Calculated properties

compound; symmetry; system; theory; remark; result; expt.
ordered Mg0.25Zn0.75S (010) surface; #8; 9.6 Å slab; r2SCAN+D3(BJ); -; calculated E_gap 3.24 eV; Mg0.25Zn0.75S (alloy, P63mc): band gap = 3.95 eV (film, 300 K, optical transmission)
FrAsSe3 (100) surface; #4; 4.9 Å slab; r2SCAN; -; "avg. NN distance rNN 2.540 Å; film thickness t from the outermost nuclear positions 4.268 Å; minimum atomic pair distance r_min 2.221 Å"; -
UNi2Ge2; #139; La atom occupying a U lattice site, 1 out of 6; PBEsol; -; substitutional energy -1.54 eV; -
Zn7S2Te5; #160; neutral S monovacancy (site 2 of 2), vs. pure elements, 42 atoms/cell; PET-MAD-S 1.6 (machine-learned potential); -; E_form 3.67 eV; -
In6P2As3Sb; #1; neutral In monovacancy (site 6 of 6), vs. pure elements, 24 atoms/cell; PET-OMat-S (machine-learned potential); -; E_form 3.06 eV; -
Pt3TeSe5; -; Bi substituting for Te in a sheet, 1 in 4; PET-OMat-S (machine-learned potential); -; substitutional energy 0.62 eV; -
Na2PdSe2 (100) surface; #36; 3.7 Å slab; SCAN+rVV10; -; E_vac − E_VBM 4.23 eV; -
Mg3HfZr2N6; #12; -; r2SCAN; -; "average bond length from Hf to its 6 closest atoms 2.199 Å; average bond length from Zr to its 6 closest atoms 2.220 Å"; -
RbAcIn2Br6; #146; Mg atom occupying an In lattice site (site 1 of 2), 1 out of 6; r2SCAN; -; "average nearest-neighbor distance at the 6-coordinate dopant site 2.731 Å; relative change in volume per atom -4.307 %"; -
RuCo2Ni3Al6; #25; -; r2SCAN; -; "length of lattice vector a 2.936 Å; lattice constant b 5.763 Å; lattice parameter c 8.468 Å"; -
PtNi5; #123; -; MACE-MPA-0 (machine-learned potential); -; V/N 11.9 Å³ per atom; -
cubic perovskite KUO3; -; -; HISS; doubtful; calculated width of the largest electronic gap close to EF 5.071 eV; -